Simulation summary

Q: What does DFT (PBEsol) give for AgAlS2 [P3m1] (+1.5% uniaxial strain along [0001])?
A: The arithmetic mean of the Voigt and Reuss shear moduli is 37.11 GPa, the E_VRH is 97.06 GPa, the C11 is 136.1 GPa, the C12 is 49.37 GPa and the C13 is 51.42 GPa.

Q: What does DFT (PBE) give for rock salt RbF [Fm-3m, cubic]?
A: The arithmetic mean of the Voigt and Reuss shear moduli is 13.16 GPa, the E_VRH is 33.52 GPa, the C11 is 48.84 GPa, the C12 is 12.61 GPa and the C44 is 10.60 GPa.
Experiment gives RbF (Fm-3m) a shear modulus of 12.7 GPa (single crystal, Voigt-Reuss-Hill average of single-crystal constants), a Young's modulus of 33.35 GPa (NaCl structure, polycrystal, 298 K, Voigt-Reuss-Hill average of single-crystal constants, from single-crystal elastic constants), a C11 of 55.09 GPa (NaCl type, single crystal, 300 K), a C12 of 14 GPa (NaCl type, single crystal, 298 K) and a C44 of 9.65 GPa.

Q: What does PET-OMat-S (machine-learned potential) give for LaMo2B2 [I4/mmm]?
A: The arithmetic mean of the Voigt and Reuss shear moduli is 59.91 GPa, the E_VRH is 149.2 GPa, the C11 is 179.6 GPa, the C12 is 123.6 GPa, the C13 is 36.24 GPa and the C33 is 154.1 GPa.

Q: What does DFT (PBEsol) give for GeSiO4 [I-4]?
A: The arithmetic mean of the Voigt and Reuss shear moduli is 23.14 GPa, the E_VRH is 53.82 GPa, the C11 is 68.39 GPa, the C12 is -16.61 GPa and the C13 is 20.80 GPa.

Task: estimate the PBE+D3 result for NaLi3I4 [Pm-3m].
Answer: arithmetic mean of the Voigt and Reuss shear moduli 15.11 GPa, E_VRH 37.20 GPa, highest Γ-point phonon frequency of the simulation cell 195.5 1/cm, mixing enthalpy with respect to Fm-3m NaI and Fm-3m LiI 18.68 meV per atom, Voigt-Reuss-Hill Poisson ratio ν_VRH 0.231 and longitudinal wave speed c_L in a polycrystal 3.265 km/s

Q: What does DFT (PBEsol) give for 3C-SiC [F-43m, cubic] (at 20 GPa)?
A: The arithmetic mean of the Voigt and Reuss shear moduli is 201.1 GPa, the E_VRH is 491.4 GPa, the C11 is 463.2 GPa, the C12 is 210.4 GPa and the C44 is 274.4 GPa.
When SiC (3C, F-43m) at ambient pressure is measured, the C44 is 250 GPa. When SiC (beta, F-43m) at ambient pressure is measured, the Young's modulus is 410 GPa (ceramic, sintered). When SiC (cubic, F-43m) at ambient pressure is measured, the C11 is 390 GPa and the C12 is 142 GPa. When SiC (zinc blende (3C, beta), F-43m) at ambient pressure is measured, the shear modulus is 192 GPa (quoted earlier experiment).

Q: What does DFT (PBEsol) give for NaCl-type RbI?
A: The arithmetic mean of the Voigt and Reuss shear moduli is 5.26 GPa, the E_VRH is 13.60 GPa, the C11 is 27.26 GPa, the C12 is 2.89 GPa, the C44 is 2.75 GPa and the highest Γ-point phonon frequency of the simulation cell is 77.21 1/cm.
When RbI (Fm-3m) is measured, the shear modulus is 4.99 GPa (rock salt, 295 K, Hill average of measured single-crystal constants, ultrasonic pulse), the Young's modulus is 13 GPa (polycrystal, 298 K), the C11 is 25.57 GPa (cubic, single crystal, 300 K), the C12 is 3.82 GPa (cubic, single crystal, 300 K) and the C44 is 2.79 GPa (300 K).

Task: estimate the SevenNet-0 (machine-learned potential) result for AlB2N2P [I-4m2, tetragonal] (remark: doubtful: it relaxed to a cell whose proportions differ from the given one's by over 8%).
Answer: arithmetic mean of the Voigt and Reuss shear moduli 83.35 GPa, E_VRH 218.8 GPa, C11 321.8 GPa, C12 83.04 GPa, C13 150.8 GPa and C33 356.1 GPa

Task: estimate the PET-OMAD-S (machine-learned potential) result for BN [F-43m] (at 20 GPa).
Answer: arithmetic mean of the Voigt and Reuss shear moduli 359.3 GPa, E_VRH 849.2 GPa, C11 796.8 GPa, C12 268.8 GPa, C44 441.7 GPa and Voigt-Reuss-Hill Poisson ratio ν_VRH 0.182
Measurements on BN (F-43m) find a Poisson's ratio of 0.12 (single crystal, dense-aggregate value from single-crystal elastic constants). Measurements on BN (F-43m) at ambient pressure find a C12 of 190 GPa. Measurements on BN (cubic (c-BN), F-43m) at ambient pressure find a Young's modulus of 909 GPa. Measurements on BN (cubic, F-43m) at ambient pressure find a shear modulus of 409 GPa (isotropic average), a C11 of 820 GPa (298 K) and a C44 of 480 GPa.

Task: estimate the DFT (PBEsol) result for YScIn2N4 (yttrium scandium indium nitride) [I-4m2, tetragonal].
Answer: arithmetic mean of the Voigt and Reuss shear moduli 101.8 GPa, E_VRH 256.7 GPa, C11 284.9 GPa, C12 104.0 GPa and C13 132.3 GPa

Q: What does DFT (PBEsol) give for Pb2SnS3 (lead tin sulfide) [P-3m1, trigonal]?
A: The arithmetic mean of the Voigt and Reuss shear moduli is 33.27 GPa, the E_VRH is 84.22 GPa, the C11 is 102.0 GPa, the C12 is 30.87 GPa, the C13 is 46.62 GPa and the C33 is 86.52 GPa.

Task: estimate the DFT (PBE) result for the Al-Mo compound AlMo3 [P4/mmm, tetragonal].
Answer: arithmetic mean of the Voigt and Reuss shear moduli 75.67 GPa, E_VRH 202.9 GPa, C11 283.0 GPa, C12 170.0 GPa, C13 174.2 GPa and C33 307.2 GPa

Q: What does PET-OMAD-S (machine-learned potential) give for the Ag-Pt compound AgPt [P4/mmm, tetragonal]?
A: The arithmetic mean of the Voigt and Reuss shear moduli is 57.24 GPa, the E_VRH is 155.3 GPa, the highest Γ-point phonon frequency of the simulation cell is 196.3 1/cm, the Voigt-Reuss-Hill Poisson ratio ν_VRH is 0.357, the longitudinal wave speed c_L in a polycrystal is 4.003 km/s and the transverse sound velocity v_t of the polycrystalline aggregate is 1.887 km/s.

Q: What does PET-OMat-S (machine-learned potential) give for HfTi2C2N [P-3m1, trigonal]?
A: The arithmetic mean of the Voigt and Reuss shear moduli is 169.8 GPa, the E_VRH is 414.2 GPa, the C11 is 476.0 GPa, the C12 is 134.5 GPa, the C13 is 134.1 GPa and the C33 is 458.3 GPa.

Q: What does DFT-LDA give for rock salt NaCl [Fm-3m, cubic]?
A: The arithmetic mean of the Voigt and Reuss shear moduli is 17.75 GPa, the E_VRH is 44.96 GPa, the C11 is 70.50 GPa, the C12 is 12.99 GPa and the C44 is 12.71 GPa.
Measurements on it find a shear modulus of 14.5 GPa (rock salt, 300 K, Hill average of measured single-crystal elastic constants, Brillouin scattering), a Young's modulus of 38 GPa (polycrystal, 298 K), a C11 of 49 GPa (rock-salt, 298 K), a C12 of 12.4 GPa (rock-salt, single crystal, 298 K) and a C44 of 12.81 GPa (halite, single crystal, 300 K).

Q: What does PET-OMAD-S (machine-learned potential) give for antifluorite Rb2Se [Fm-3m, cubic]?
A: The arithmetic mean of the Voigt and Reuss shear moduli is 5.01 GPa, the E_VRH is 13.48 GPa, the Voigt-Reuss-Hill Poisson ratio ν_VRH is 0.345, the longitudinal wave speed c_L in a polycrystal is 2.534 km/s, the transverse sound velocity v_t of the polycrystalline aggregate is 1.232 km/s and the Debye temperature (elastic) is 118.7 K.

Task: estimate the DFT (PBEsol) result for rock-salt MgSe [Fm-3m].
Answer: arithmetic mean of the Voigt and Reuss shear moduli 44.58 GPa, E_VRH 109.0 GPa, C11 127.9 GPa, C12 34.36 GPa, C44 43.18 GPa and highest Γ-point phonon frequency of the simulation cell 223.0 1/cm

Task: estimate the PET-OMAD-S (machine-learned potential) result for D022 TaAl3 [I4/mmm].
Answer: arithmetic mean of the Voigt and Reuss shear moduli 83.94 GPa, E_VRH 205.7 GPa, highest Γ-point phonon frequency of the simulation cell 380.1 1/cm, Voigt-Reuss-Hill Poisson ratio ν_VRH 0.225, longitudinal wave speed c_L in a polycrystal 5.824 km/s and transverse sound velocity v_t of the polycrystalline aggregate 3.468 km/s

Q: What does SevenNet-l3i5 (machine-learned potential) give for Ta3AlC [Pm-3m]?
A: The arithmetic mean of the Voigt and Reuss shear moduli is 73.87 GPa, the E_VRH is 201.5 GPa, the C11 is 453.1 GPa, the C12 is 143.2 GPa, the C44 is 42.71 GPa and the Voigt-Reuss-Hill Poisson ratio ν_VRH is 0.364.

Task: estimate the MACE-MPA-0 (machine-learned potential) result for NaNGeO [R3m, rhombohedral] (remark: doubtful: the cell is unstable against strain in DFT).
Answer: arithmetic mean of the Voigt and Reuss shear moduli 8.14 GPa, E_VRH 21.56 GPa, C11 41.24 GPa, C12 16.99 GPa, C13 4.73 GPa and C33 48.70 GPa

Q: What does DFT (PBEsol) give for NaInSe2 [R-3m] (-2.4% biaxial strain in the (0001) plane)?
A: The arithmetic mean of the Voigt and Reuss shear moduli is 27.88 GPa, the E_VRH is 70.40 GPa, the C11 is 103.9 GPa, the C12 is 35.83 GPa and the C13 is 26.09 GPa.

Task: estimate the DFT (PBEsol) result for KTlO2 [R-3m].
Answer: arithmetic mean of the Voigt and Reuss shear moduli 33.69 GPa, E_VRH 89.00 GPa, C11 139.0 GPa, C12 78.66 GPa and C13 47.17 GPa

Task: estimate the PET-OMAD-S (machine-learned potential) result for rock-salt KCl [Fm-3m].
Answer: arithmetic mean of the Voigt and Reuss shear moduli 9.80 GPa, E_VRH 24.87 GPa, C11 41.25 GPa, C12 6.20 GPa, C44 6.51 GPa and Voigt-Reuss-Hill Poisson ratio ν_VRH 0.268
Experiment gives KCl (Fm-3m) a shear modulus of 10 GPa (cubic, polycrystal, 293 K), a Young's modulus of 24 GPa (298 K, forged single crystal), a C11 of 40.69 GPa (cubic, single crystal, 298 K), a C12 of 7.11 GPa (NaCl type, single crystal, 298 K, adiabatic), a C44 of 6.3 GPa (cubic, single crystal) and a Poisson's ratio of 0.27 (cubic, polycrystal, 293 K).

Q: What does DFT (PBEsol) give for cubic Mg2Ge (at 4.5 GPa)?
A: The arithmetic mean of the Voigt and Reuss shear moduli is 49.47 GPa, the E_VRH is 120.2 GPa, the C11 is 135.8 GPa, the C12 is 37.71 GPa, the C44 is 49.77 GPa and the Voigt-Reuss-Hill Poisson ratio ν_VRH is 0.215.
In the lab, Mg2Ge (Fm-3m) at ambient pressure shows a shear modulus of 46.9 GPa (single crystal, isotropic average of measured single-crystal elastic constants), a C11 of 117.9 GPa (sound velocities), a C12 of 23 GPa and a C44 of 46.5 GPa.